{"formula": "CdAs2", "sg": "I4122", "xc": "DFT-PBEsol", "V/N [Å³/atom]": 24.6}
{"formula": "cristobalite-type BAsO4", "sg": "I-4", "case": "neutral O vacancy, 30-atom cell, from the pure elements", "xc": "DFT (LDA)", "remark": "doubtful: it includes the strain energy of another functional's geometry", "E_f [eV]": 2.55}
{"formula": "monoclinic PtPdSi2 (platinum palladium silicide)", "sg": "P2_1/m, no. 11", "case": "Ge substituting for Si (site 1 of 2), doped with 25% germanium, biaxially strained by -3% in the ordered crystal's own (010) plane", "xc": "DFT-PBEsol", "density of states within about 0.4 eV of the Fermi energy [states/eV per atom]": 0.240}
{"formula": "SnSb2Te4", "case": "Tl substituting for Sn in a sheet, in-plane biaxial strain ε = +1%, substitution fraction 1/4", "xc": "DFT-PBEsol", "substitutional energy [eV]": 0.53}
{"formula": "CdHgTe2", "sg": "R3m", "case": "In substituting for Hg, 1 in 7", "xc": "DFT (LDA)", "remark": "doubtful: it includes the strain energy of another functional's geometry", "substitutional energy [eV]": 0.07}
{"formula": "orthorhombic ZrGeO4", "sg": "Cmmm, no. 65", "measured": "ZrGeO4 (I41/a): volume 10.41 Å³/atom (diffraction)", "xc": "DFT-PBEsol", "V/N [Å³/atom]": 11.1}
{"formula": "HfTaW2O8", "sg": "P-1", "xc": "optB88-vdW", "V/N [Å³/atom]": 11.9}
{"formula": "trigonal HfTaS3Se", "sg": "P3m1, no. 156", "case": "neutral interstitial H atom, 24-atom supercell", "xc": "DFT-r2SCAN", "density of states within about 0.4 eV of the Fermi energy [states/eV per atom]": 0.296}
{"formula": "rhombohedral ordered In0.5Ga0.5S0.5Se0.5", "sg": "R3m, no. 160", "case": "2D sheet, 4 monolayers", "xc": "PBE+D3(BJ)", "calculated bandgap energy [eV]": 0.45}
{"formula": "monoclinic HfSn2S5Se", "sg": "Cm, no. 8", "xc": "r²SCAN+D3(BJ)", "lattice parameter a [Å]": 13.47, "lattice parameter b [Å]": 3.667, "unit-cell parameter c [Å]": 8.901, "ρ [g/cm3]": 5.139, "mean nearest-neighbour (NN) spacing [Å]": 2.560, "conventional unit cell angle β [degrees]": 105.7}
{"formula": "Ta2O5 (tantalum oxide)", "case": "(010)-cut slab, approximately 13 Å thick", "xc": "DFT-r2SCAN", "ionization energy [eV]": 5.86}
{"formula": "rock-salt ScN", "sg": "Fm-3m, no. 225", "case": "neutral vacant N site, 54-atom simulation cell, Sc-rich chemical potentials", "xc": "DFT-PBE", "remark": "doubtful: it includes the strain energy of another functional's geometry", "E_f [eV]": -0.65}
{"formula": "tetragonal Cs2FI", "sg": "P4/mbm, no. 127", "xc": "PET-MAD-S 1.6 (machine-learned potential)", "remark": "without LO-TO splitting", "highest optical phonon frequency at Γ [cm^-1]": 189}
{"formula": "InGa2AlO6", "sg": "Cm", "xc": "DFT-PBEsol", "lattice parameter a [Å]": 12.42, "lattice parameter b [Å]": 3.097, "unit-cell parameter c [Å]": 5.923, "ρ [g/cm3]": 5.653, "mean nearest-neighbour (NN) spacing [Å]": 1.881, "mean Al–neighbor distance (6 nearest neighbors) [Å]": 1.972}
{"formula": "tetragonal ordered Sr0.5Ca0.5Te(1 1 0) slab", "sg": "P4/mmm, no. 123", "case": "slab thickness = 19.4 Å", "xc": "DFT-r2SCAN", "mean nearest-neighbour (NN) spacing [Å]": 3.230, "extent of the slab's atomic coordinates along the surface normal [Å]": 16.70, "shortest interatomic distance [Å]": 3.119}
{"formula": "orthorhombic intermetallic Ni2CuAl3", "sg": "Cmmm, no. 65", "xc": "DFT-PBE", "density of states within about 0.2 eV of the Fermi energy [states/eV per atom]": 0.271}
{"formula": "tetragonal LiInO2(0 0 1) slab", "case": "slab thickness = 4.8 Å", "measured": "bulk LiInO2 (tetragonal, I41/amd): band gap 4.0 eV (powder, UV-vis diffuse reflectance)", "xc": "DFT-PBE", "calculated bandgap energy [eV]": 0.65}
{"formula": "NbWS2Se2", "case": "neutral Se-on-S antisite (next to 1 Nb and 2 W) in a sheet, 36-atom supercell", "xc": "GFN1-xTB (tight binding)", "density of states within about 0.4 eV of the Fermi energy [states/eV per atom]": 0.569}
{"formula": "ThRhSi3", "sg": "I4mm", "case": "neutral Si-on-Rh antisite, 25-atom cell", "xc": "DFT-r2SCAN", "average outward relaxation of the first-neighbor shell around the defect [Å]": 0.110, "largest displacement of a host atom [Å]": 0.121}
{"formula": "orthorhombic CoB (cobalt boride)", "sg": "Cmcm, no. 63", "measured": "CoB (Pnma): volume 7.86 Å³/atom (diffraction)", "xc": "DFT-PBEsol", "V/N [Å³/atom]": 7.6}
{"formula": "tetragonal intermetallic RuCuAl4(1 0 0) slab", "sg": "I422, no. 97", "case": "slab thickness = 12.0 Å", "xc": "DFT-PBE", "mean nearest-neighbour (NN) spacing [Å]": 2.512, "extent of the slab's atomic coordinates along the surface normal [Å]": 10.28, "shortest interatomic distance [Å]": 2.454}
{"formula": "rhombohedral TiNbC2 (titanium niobium carbide)", "sg": "R-3m, no. 166", "case": "(10-10) slab, slab thickness = 3.6 Å", "xc": "DFT-PBEsol", "vacuum work function [eV]": 3.65}
{"formula": "tetragonal WGeSi", "sg": "I4mm, no. 107", "xc": "PET-OMAD-S (machine-learned potential)", "C44 [GPa]": 151.8}
{"formula": "rhombohedral LiNbF6 (lithium niobium fluoride)", "sg": "R-3, no. 148", "case": "biaxially strained by -2% in the (0001) plane ({111} in cubic notation)", "measured": "unstrained LiNbF6 (R-3): a = 5.318, c = 13.586 Å (299 K, synchrotron powder XRD)", "xc": "DFT-PBEsol", "lattice parameter a [Å]": 5.425, "unit-cell parameter c [Å]": 13.59}